Computed values

crystal; space group; case; functional; remark; V/N [Å3/atom]; observed
Na9Ga4; Cmcm, #63; (001) biaxial strain, ε = -3%; PET-OMat-S (machine-learned potential); -; 26; -
YAl3N4; P-43m; at 4 GPa; DFT (LDA); -; 12; -
KSrCO3F; P-6m2; +4.5% uniaxial strain along [0001]; PBE+D3(BJ)-ATM; -; 17; unstrained KSrCO3F (P-6m2): volume = 16.07 Å³/atom (293 K, diffraction)
γ-Si3N4; -; -; WC; -; 8; Si3N4 (P63/m): volume = 10.39 Å³/atom (200 K, diffraction)
Zn5C2Te; P-62m, #189; (0001) biaxial strain, ε = -3%; DFT (PBE); -; 16; -
Sr2TiSnO6; P4/mmm, #123; -; DFT (PBE); -; 13; -
SnGeSi2O8; C2; -0.8% uniaxial strain along [100]; DFT (PBEsol); -; 15; -
Cs2TlBiBr6; I4/mmm, #139; -; DFT (PBE); -; 44; -
InGa3Te2Se2; P3m1, #156; -; PET-OMat-S+D3(BJ) (machine-learned potential); -; 28; -
Ti5Mo2C3N4; Cm; +3% biaxial strain in the (001) plane; DFT (PBEsol); -; 10; -
CSi5N8; I-4; -0.5% uniaxial strain along [001]; GFN1-xTB (tight binding); -; 9; -
CaMgCuO3; Imm2, #44; under 8 GPa pressure; DFT (PBEsol); -; 10; -
Au2AgSn; P-6m2, #187; -; DFT (PBEsol); -; 21; -
KIn2Ga; F-43m, #216; -; DFT (PBEsol); -; 26; -
Pb3HfNb2O9; Cmmm, #65; (100) biaxial strain, ε = +2%; DFT (LDA); -; 13; -
Fe2Co21B6; Fm-3m; -; MACE-MPA-0 (machine-learned potential); -; 10; -
In2Ga2AlP5; C2, #5; chemically ordered, Imm2; PET-OMat-S+D3(BJ) (machine-learned potential); -; 22; -
Pb2SSe; R-3m, #166; -; AM05; -; 28; -
Cd3SeTe2; P3m1, #156; under 4.5 GPa pressure; PBE+D3; -; 30; -
CrTi2HfN4; P2/m, #10; (001) biaxial strain, ε = -0.8%; PET-OMat-S (machine-learned potential); -; 10; -
LaInSb; I41md; -; DFT (r2SCAN); -; 31; -
MgV3Sn; R-3m; -; DFT (PBE); -; 18; -
RuNiGe4; R-3m; -1% biaxial strain in the (10-10) plane; DFT (r2SCAN); -; 16; -
wurtzite ZnS; P63mc; started as wurtzite; DFT (PBEsol); -; 19; volume = 19.81 Å³/atom (diffraction)
TaWC2; R-3m, #166; (10-10) biaxial strain, ε = -4.5%; DFT (PBE); -; 10; -
Cd4HfSnO8; P2/m, #10; -; SevenNet-l3i5 (machine-learned potential); -; 13; -
TiSnSe4; P2/m, #10; (100) biaxial strain, ε = -3%; PBE+D3(BJ); -; 23; -
Be4CuAl; F-43m, #216; (110) biaxial strain, ε = -1.5%; DFT (PBE); -; 9; -
GdMo4Si2; P4_2/mnm, #136; -; PBE+U; -; 17; -
tetragonal BaTiO3; P4mm; -1% uniaxial strain along [001]; rigid-ion Morse (force field); doubtful; 13; unstrained BaTiO3 (P4mm): volume = 12.81 Å³/atom (298 K, diffraction)
Co3Ni3Cd2C2; Pmmm, #47; -; DFT (LDA); -; 11; -
Sc2TaVO8; I-4; -; r2SCAN+rVV10; -; 11; -